## monoclinic CuNb3O8 (space group P2_1/c, no. 14)
PBE+D3 results
volume: 12 Å³/atom
measured: volume = 11.67 Å³/atom (diffraction)

## rock-salt strontium oxide
r²SCAN+D4 results
volume: 17 Å³/atom
measured: volume = 17.18 Å³/atom (diffraction)

## B2 YMg (space group Pm-3m, no. 221)
vdW-DF2 results
volume: 28 Å³/atom
measured: volume = 27.37 Å³/atom (diffraction)

## LuNi2B2C (space group I4/mmm)
vdW-DF2 results
volume: 11 Å³/atom

## triclinic potassium tetraborate (K2B4O7) (space group P-1, no. 2)
revPBE+D3 results
volume: 12 Å³/atom
measured: volume = 11.92 Å³/atom (diffraction)

## orthorhombic Cs2AgVS4 (space group Fddd, no. 70)
r²SCAN results
volume: 32 Å³/atom
measured: volume = 30.87 Å³/atom (diffraction)

## monoclinic CuHg(SeO3)2 (space group P2_1/c, no. 14)
vdW-DF2 results
volume: 16 Å³/atom
measured: volume = 14.51 Å³/atom (293 K, diffraction)

## chalcopyrite copper gallium sulfide
vdW-DF-cx results
volume: 19 Å³/atom
measured: volume = 18.75 Å³/atom (diffraction)

## trigonal rubidium hexafluorozirconate (Rb2ZrF6) (space group P-3m1, no. 164)
r²SCAN+D4 results
volume: 17 Å³/atom
measured: volume = 17.60 Å³/atom (diffraction)

## orthorhombic Ga2Sn2S5 (space group Pna2_1, no. 33)
BLYP results
volume: 28 Å³/atom
measured: volume = 23.33 Å³/atom (diffraction)

## cubic perovskite barium zirconate
vdW-DF2 results
volume: 16 Å³/atom
measured: volume = 14.73 Å³/atom (diffraction)

## orthorhombic strontium thiogallate (SrGa2S4) (space group Fddd, no. 70)
r²SCANh results
volume: 24 Å³/atom

## rhombohedral sodium metaborate (NaBO2) (space group R-3c, no. 167)
r²SCAN results
volume: 11 Å³/atom
measured: volume = 11.08 Å³/atom (diffraction)

## monoclinic tungsten trioxide (space group P2_1/c, no. 14)
SCAN results
volume: 13 Å³/atom
measured: volume = 13.22 Å³/atom (diffraction)

## L21 Rh2MnSn
PBE+D3 results
volume: 15 Å³/atom
measured: volume = 15.27 Å³/atom (diffraction)

## tetragonal TlCuSe2 (space group I-42d, no. 122)
RPBE results
volume: 28 Å³/atom
measured: volume = 24.81 Å³/atom (diffraction)

## trigonal Bi4GeTe7 (space group P-3m1, no. 164)
OFR2 results
volume: 33 Å³/atom

## spinel mercury chromium selenide
PBE0 results
volume: 23 Å³/atom

## L12 ZrRh3 (space group Pm-3m, no. 221)
revTPSS results
volume: 15 Å³/atom
measured: volume = 15.06 Å³/atom (diffraction)

## inverse perovskite lithium barium fluoride
r²SCAN+D4 results
volume: 13 Å³/atom

## ZrW2O8 (space group P213)
MS2 results
volume: 18 Å³/atom
measured: volume = 17.44 Å³/atom (diffraction)

## BaMn2P2 (space group I4/mmm)
LAK results
volume: 22 Å³/atom
measured: volume = 21.29 Å³/atom (diffraction)

## tetragonal strontium molybdate
r²SCANh results
volume: 15 Å³/atom
measured: volume = 14.59 Å³/atom (diffraction)

## monoclinic Tl2BiP2S7 (space group C2/c, no. 15)
HSEsol results
volume: 26 Å³/atom
measured: volume = 25.30 Å³/atom (175 K, diffraction)